Simulation summary

Within DFT (PBE), Mo4NiP in P4/mcc is found to have a unit-cell edge length a of 5.839 Å and a cell length c of 4.968 Å.
Hf3Zr2TiN6 in Cm (+0.5% uniaxial strain along [100]) was studied in DFT (PBE), where its unit-cell edge length a equals 14.03 Å, its unit-cell parameter b equals 3.188 Å, its cell length c equals 6.381 Å, its density equals 10.16 g cm⁻³, its mean nearest-neighbor separation equals 2.227 Å and its shortest Ti–X distance (X in the first shell) equals 2.198 Å.
Within PBE+D3(BJ), SbI4 in Imma, #74 is found to have a unit-cell edge length a of 8.410 Å, a unit-cell parameter b of 8.535 Å, a cell length c of 10.70 Å, a density of 5.441 g cm⁻³ and a mean nearest-neighbor separation of 3.011 Å.
Within DFT (PBEsol), α-zinc diphosphide in P4_32_12, #96 is found to have a unit-cell edge length a of 5.027 Å, a cell length c of 18.37 Å, a density of 3.644 g cm⁻³ and a mean nearest-neighbor separation of 2.226 Å. Experimentally, it has a = 5.07, c = 18.65 Å (tetragonal) and a density of 3.51 g/cm³ (tetragonal).
Within DFT (PBEsol), EuPbSeTe in R3m is found to have a unit-cell edge length a of 4.417 Å, a cell length c of 21.79 Å, a density of 7.653 g cm⁻³, a mean nearest-neighbor separation of 3.076 Å, a shortest Te–X distance (X in the first shell) of 3.194 Å and a longest Te–X distance (X = first-shell neighbor) of 3.221 Å.
stannite CZTSe was studied in DFT (PBE), where its unit-cell edge length a equals 5.763 Å, its cell length c equals 11.52 Å, its density equals 5.440 g cm⁻³, its mean nearest-neighbor separation equals 2.464 Å, its shortest Zn–X distance (X in the first shell) equals 2.506 Å and its longest Zn–X distance (X = first-shell neighbor) equals 2.506 Å. In the lab, it shows a = 5.684, c = 11.353 Å (stannite, XRD) and a density of 5.67 g/cm³ (stannite, 298 K).
Fe11KO17 in R3m, #160 was studied in PBE+U, where its unit-cell edge length a equals 6.004 Å and its cell length c equals 36.31 Å.
Within PBE+U, W2FeRbO8 in P-3m1, #164 is found to have a unit-cell edge length a of 5.822 Å and a cell length c of 7.767 Å.
stannite Cu2HgSnSe4 in I-42m was studied in DFT (r2SCAN), where its unit-cell edge length a equals 5.864 Å, its cell length c equals 11.48 Å, its density equals 6.410 g cm⁻³, its mean nearest-neighbor separation equals 2.473 Å, its shortest Sn–X distance (X in the first shell) equals 2.588 Å and its longest Sn–X distance (X = first-shell neighbor) equals 2.588 Å. In experiments on Cu2HgSnSe4 (I-42m), a = 5.829 Å (powder X-ray diffraction) and the density is 6.47 g/cm³ (tetragonal, experimental density).
Na3OCl in Pm-3m, #221 was studied in DFT (LDA), where its unit-cell edge length a equals 4.386 Å, its density equals 2.370 g cm⁻³, its mean nearest-neighbor separation equals 2.375 Å, its shortest Cl–X distance (X in the first shell) equals 3.101 Å and its longest Cl–X distance (X = first-shell neighbor) equals 3.101 Å. In the lab, it shows a = 4.5 Å.
Within PBE+U, PtMnBiO5 in P-1, #2 is found to have a unit-cell edge length a of 5.438 Å, a unit-cell parameter b of 6.804 Å and a cell length c of 7.147 Å.
NiCo2Fe3 in Cmmm, #65 (+1.5% axial strain in the [100] direction) was studied in DFT (PBEsol), where its unit-cell edge length a equals 3.852 Å, its unit-cell parameter b equals 11.48 Å, its cell length c equals 2.977 Å, its density equals 8.676 g cm⁻³, its mean nearest-neighbor separation equals 2.419 Å and its shortest Fe–X distance (X in the first shell) equals 2.405 Å.